{"compound": "ordered Mg₀.₅Zn₀.₅O", "space_group": "P-3m1, trigonal", "method": "DFT (PBEsol)", "remark": "without LO-TO splitting", "highest phonon wavenumber at q = 0 (without LO–TO splitting) [cm-1]": 641}
{"compound": "Al4AsPO3", "space_group": "P-6m2", "method": "MACE-MPA-0 (machine-learned potential)", "remark": "without LO-TO splitting", "highest phonon wavenumber at q = 0 (without LO–TO splitting) [cm-1]": 579}
{"compound": "InSr₂SbS₆", "space_group": "Pmm2, orthorhombic", "method": "PET-OMat-S (machine-learned potential)", "remark": "without LO-TO splitting", "highest phonon wavenumber at q = 0 (without LO–TO splitting) [cm-1]": 371}
{"compound": "TaNbMoSi6", "space_group": "P2", "method": "PET-MAD-S 1.6 (machine-learned potential)", "remark": "without LO-TO splitting", "highest phonon wavenumber at q = 0 (without LO–TO splitting) [cm-1]": 410}
{"compound": "HfSeS", "space_group": "P-3m1, trigonal", "system": "+1.5% biaxial strain in the (0001) plane", "method": "r²SCAN+rVV10", "remark": "without LO-TO splitting", "highest phonon wavenumber at q = 0 (without LO–TO splitting) [cm-1]": 315}
{"compound": "niobium nitride", "space_group": "P6₃/mmc, hexagonal", "system": "on the lattice of HfN", "method": "DFT (PBEsol)", "remark": "without LO-TO splitting", "highest phonon wavenumber at q = 0 (without LO–TO splitting) [cm-1]": 608}
{"compound": "scheelite-type strontium tungstate", "system": "at 2 GPa", "experimental value": "SrWO4 (I41/a) at ambient pressure: highest zone-centre phonon 921 cm⁻¹ (room-temperature Raman scattering)", "method": "PET-OMAD-S (machine-learned potential)", "remark": "without LO-TO splitting", "highest phonon wavenumber at q = 0 (without LO–TO splitting) [cm-1]": 912}
{"compound": "Ge2STe", "space_group": "Pm", "system": "+1.6% biaxial strain in the (001) plane, other dimensions held", "method": "DFT (PBE)", "remark": "without LO-TO splitting", "highest phonon wavenumber at q = 0 (without LO–TO splitting) [cm-1]": 260}